DFT results

Crystal	Symmetry	Case	Method	Remark	Calculated band gap [eV]	experimental value
Se6Sn2Zr	C2/m	using the TiSn2Se6 cell parameters	optB88-vdW	-	0.00	-
In2S3	R-3m	on the lattice of Sb2S3	HSE06@PBE	-	1.38	unstrained In2S3 (β, I41/amd): band gap 2.1 eV (indirect)
ordered Hf0.5Ti0.5VO4	Cmm2	-	r²SCAN	-	0.22	-
ordered Zr0.25Ti0.75O2	Cm	pressurized to 10 GPa	r²SCAN	-	3.44	-
ordered Hf0.5Zr0.5GeO4	Cm	-	PBEsol	-	2.75	-
Ge2SSe	-	sheet	HSE06@PBE	-	1.58	-
ordered W0.5Mo0.5Se2	P-6m2	(0001) biaxial strain, ε∥ = +3%, ε⊥ = 0	PBE0	-	1.74	W0.5Mo0.5Se2 (monolayer, P63/mmc): optical gap 1.65 eV (monolayer, 12 K, photoluminescence)
macedonite (lead titanate)	-	-	GW (G0W0@PBE)	-	3.28	-
BaTiO3	Pm-3m	on the lattice of SrTiO3	GW (G0W0@PBE)	doubtful: the step to a band edge, which was taken from another method's bands, may not hold here	3.21	unstrained BaTiO3 (Pm-3m): band gap 3.41 eV (thermal gap from high-temperature equilibrium conductivity (above 600 C), conductivity minimum vs PO2)
LiAg3Cl4	C2/m	-	PBE	-	1.47	-
Sc2GaAlO6	R3	on the lattice of In2GaAlO6	r²SCAN	-	4.47	-
ordered Ge0.5Si0.5O2	P21/c	ε_biax = +1.2% in the (010) plane	LDA	-	2.21	-